DFT results

ThCu2Ge2 (thorium copper germanide) (space group #129) by PET-MAD-S 1.6 (machine-learned potential) → c44 30.14 GPa, isotropic Poisson ratio (VRH) 0.350, polycrystalline longitudinal elastic wave velocity vl 4.113 km/s, polycrystalline shear wave velocity 1.973 km/s, θD from elastic constants 254.5 K
YCl3 (yttrium chloride) (space group #148), under 1 GPa by rev-vdW-DF2 → volume 28.0 Å3/atom; vs measured: YCl3 (C2/m) at ambient pressure: volume 31.05 Å³/atom (diffraction)
CoHf3O4F6 (space group #225) by r2SCAN meta-GGA → maximum site-projected spin moment 2.760 Bohr magnetons
α-LiBO2, under 2 GPa by PW91 (remark: doubtful) → hole conductivity effective mass (directional harmonic mean) 2.140 m₀
Co10Pd5Ni intermetallic (space group #6), -1% [001] uniaxial strain by GGA-PBEsol → total magnetic moment per atom 1.27 Bohr magnetons per atom
BaSi6N8 (space group #44), shear strain of +5.4% between the [001] and [010] directions by GLLB-SC → calculated energy gap 5.67 eV
marcasite-type RuTe2, +1.2% [100] uniaxial strain by PET-MAD-S 1.6 (machine-learned potential) → strain energy per atom 1.245 meV/atom, uniaxial tensile stress (negative in compression) 1.435 GPa
InGa2P2Sb (space group #44) by GGA-PBE → B0 56 GPa